{"formula": "In4P3As", "sg": "Cm", "xc": "GFN1-xTB (tight binding)", "remark": "without LO-TO splitting", "top optical phonon [cm-1]": 341}
{"formula": "Cd3BiAs", "sg": "Cmme", "xc": "PET-MAD-S 1.6 (machine-learned potential)", "remark": "doubtful: it relaxed to a cell whose proportions differ from the given one's by over 8%; without LO-TO splitting", "top optical phonon [cm-1]": 183}
{"formula": "RuCu2", "sg": "Fm-3m", "xc": "DFT-PBE", "remark": "without LO-TO splitting", "top optical phonon [cm-1]": 214}
{"formula": "cubic PdCuAgSb", "sg": "F-43m", "case": "at the lattice parameters of AgCuPdAl", "xc": "PET-MAD-S 1.6 (machine-learned potential)", "remark": "without LO-TO splitting", "top optical phonon [cm-1]": 204}
{"formula": "calcite-type ScBO3", "sg": "R-3c", "xc": "DFT-PBEsol", "remark": "without LO-TO splitting", "top optical phonon [cm-1]": 1216}
{"formula": "tetragonal ZrHf3O8", "sg": "P-42m", "case": "uniaxial strain ∥ [001]: -1%", "xc": "DFT-r2SCAN", "remark": "without LO-TO splitting", "top optical phonon [cm-1]": 728}
{"formula": "fluorite cadmium difluoride", "case": "at the lattice parameters of CaF2", "measured": "unstrained CdF2 (Fm-3m): highest zone-centre phonon 315 cm⁻¹ (300 K, Raman scattering)", "xc": "DFT-PBE", "remark": "without LO-TO splitting", "top optical phonon [cm-1]": 277}
{"formula": "rhombohedral LaAlO3", "sg": "R-3c", "xc": "DFT-PBE", "remark": "without LO-TO splitting", "top optical phonon [cm-1]": 727}
{"formula": "tungsten(IV) telluride", "case": "isolated sheet, ΔL/L_0 = +1.6% along the in-plane direction orthogonal to a shortest lattice vector, other dimensions clamped", "xc": "DFT-PBEsol", "remark": "without LO-TO splitting", "top optical phonon [cm-1]": 247}
{"formula": "ScN", "sg": "P63mc", "case": "on the lattice of GaN", "measured": "ScN (Fm-3m): highest zone-centre phonon 340.7 cm⁻¹ (film, spectroscopic ellipsometry)", "xc": "DFT-PBEsol", "remark": "doubtful; without LO-TO splitting", "top optical phonon [cm-1]": 724}
{"formula": "tetragonal Pb2Zn2Ca", "sg": "P4/nmm", "xc": "PET-OMAD-S (machine-learned potential)", "remark": "without LO-TO splitting", "top optical phonon [cm-1]": 190}
{"formula": "NaCl-type calcium monotelluride", "case": "uniaxial strain ∥ [001]: -1%", "xc": "DFT-r2SCAN", "remark": "without LO-TO splitting", "top optical phonon [cm-1]": 173}